* BiO2 (P42/mnm): PBEsol volume 15 Å³/atom [measured: BiO2 (P21/m): volume = 23.80 Å³/atom (298 K, diffraction)]
* GeSSe, free-standing 2D crystal: HSE03 calculated minimum vertical band gap 1.284 eV
* BaSrZr2O6 (Pmm2), +0.75% biaxial strain in the (001) plane: r2SCAN volume 15 Å³/atom
* SrCuSb (F-43m): PBE+D3 volume 25 Å³/atom